Task: estimate the PET-MAD-S 1.6 (machine-learned potential) result for 2H-SiC (P63mc) (started as wurtzite).
Answer: volume per atom 10 Å3/atom
In experiments on it, the volume is 10.34 Å³/atom (diffraction).